Computed values

Hg2STe (I-42d) | DFT-PBEsol | lowest optical phonon at the zone centre (negative if imaginary): 20.87 cm⁻¹
hexagonal MnPtGa (P6_3/mmc) | MS0 | net moment: 1.34 μB/atom; vs experiment: saturation moment per atom 1.05 μB (Ni2In type, powder, magnetometry)
MoPtNi2 (Pmm2) | DFT (LDA) (remark: doubtful: it includes the strain energy of another functional's geometry) | energy relative to the I-4m2 structure: 61.79 meV/atom
Sr3Ti2SnO9 (P-3m1), -2.4% uniaxial strain along [11-20] | DFT-HSE06 | theoretical smallest direct gap: 4.311 eV
Ag2CaSnCl6 (R3) | DFT-PBEsol | static permittivity: 13.3
Ba2HfZrAu4Ga4 (Imm2) | SevenNet-l3i5 (machine-learned potential) | energy of formation: -0.60 eV/atom
half-Heusler TiCoSb (F-43m), -3% uniaxial strain along [110] | DFT-r2SCAN | energy relative to the unstrained cell: 9.968 meV/atom | uniaxial stress, positive in tension: -6.355 GPa
Nb4CN2 (I-4m2) | PET-MAD-S 1.6 (machine-learned potential) | elastic constant C44: 66.73 GPa | Poisson's ratio (Hill average): 0.317 | longitudinal speed of sound in a polycrystal: 6.818 km/s | transverse speed of sound in a polycrystal: 3.531 km/s | elastic Debye temperature: 510.5 K
cubic zinc peroxide, +2% biaxial strain in the (001) plane | RS-DDH | theoretical smallest direct gap: 5.428 eV
HfCuNi (I4mm) | DFT-r2SCAN | resistivity from phonons at 300 K (in the basal plane): 16.55 μΩ cm | resistivity from phonons at 300 K (along c): 18.36 μΩ cm | electron-phonon coupling constant λ: 0.278 | electrons' mean free path at 300 K: 10.04 nm
MgMn4Sn (F-43m) | MACE-MPA-0 (machine-learned potential) (remark: without LO-TO splitting) | top optical phonon: 228 cm-1
HfRh2Pd (P4/mmm) | PET-OMAD-S (machine-learned potential) | volume: 14.9 Å³/atom